First-principles data

Calculations on monoclinic AgNCS (P21/m) with rev-vdW-DF2 yield a volume per atom of 18.4 Å³/atom. Experimentally, AgNCS (C2/c) has a volume of 18.00 Å³/atom (293 K, diffraction).

With DFT-r2SCAN, we obtain for monoclinic Zr2Mg (C2/m) a volume per atom of 23.5 Å³/atom.

Calculations on CrMnRuAs (F-43m) with PET-OMat-S (machine-learned potential) yield a volume per atom of 12.9 Å³/atom.

With DFT-PBEsol, we obtain for tetragonal ordered Ba0.5Sr1.5NiBiO6 (P-4m2) a volume per atom of 12.9 Å³/atom.

Calculations on cubic SnPdRhHf (F-43m) with PET-OMAD-S (machine-learned potential) yield a volume per atom of 16.9 Å³/atom.

With DFT-HSE06, we obtain for Ag4TiSiTe6 (Cm) a volume per atom of 31.1 Å³/atom.

With DFT-PBEsol, we obtain for tetragonal ScSbTe (I4/mmm) a volume per atom of 24.7 Å³/atom.

Calculations on tetragonal BiBaS2F (P4/nmm) with DFT-r2SCAN yield a volume per atom of 24.9 Å³/atom.

With DFT-PBEsol, we obtain for orthorhombic Hg2MgSe3 (Imm2) a volume per atom of 27.9 Å³/atom.

Calculations on monoclinic VNbTa2S10 (Pm) with PET-MAD-S 1.6+D3(BJ) (machine-learned potential) yield a volume per atom of 26.7 Å³/atom.

With DFT-r2SCAN, we obtain for orthorhombic Al3P2Sb (Imm2) a volume per atom of 23.2 Å³/atom.

With DFT (LDA), we obtain for Li2MgCoN2 (R3m) (remark: not the ground state) a volume per atom of 9.0 Å³/atom.

Calculations on hexagonal ZnCoZr (P-62m) with DFT-PBEsol yield a volume per atom of 14.9 Å³/atom.

With PET-OMAD-S (machine-learned potential), we obtain for V3MoGe8 (Immm) a volume per atom of 14.4 Å³/atom.

Calculations on tetragonal CdTl2GeS4 (I-42m) with DFT-HSE06 yield a volume per atom of 25.6 Å³/atom.

With DFT-r2SCAN, we obtain for monoclinic FeCaBaN2 (C2/m) (remark: not the ground state) a volume per atom of 19.7 Å³/atom.

With DFT-r2SCAN, we obtain for PbFCl-type NdSF (remark: doubtful: the cell isn't fully relaxed) a volume per atom of 17.9 Å³/atom. Experimentally, it has a volume of 17.88 Å³/atom (diffraction).

With r²SCAN+D3(BJ), we obtain for monoclinic Ga3AlIn2Se6 (Cm) a volume per atom of 26.4 Å³/atom.

With DFT (LDA), we obtain for trigonal Ca3SeTe2 (P-3m1) a volume per atom of 27.9 Å³/atom.

Calculations on monoclinic Al3GaInO8 (Cm) with DFT-r2SCAN yield a volume per atom of 10.3 Å³/atom.

Calculations on Ti4CrPd3 (P4/mmm) with DFT-PBEsol yield a volume per atom of 14.7 Å³/atom.

With MACE-MPA-0 (machine-learned potential), we obtain for tetragonal ZnIr5W4 (P4/mmm) a volume per atom of 14.9 Å³/atom.

With PET-MAD-S 1.6 (machine-learned potential), we obtain for rhombohedral CuPdO2 (R-3m) a volume per atom of 11.0 Å³/atom.

With SevenNet-0 (machine-learned potential), we obtain for monoclinic NiPt3W (C2/c) a volume per atom of 14.7 Å³/atom.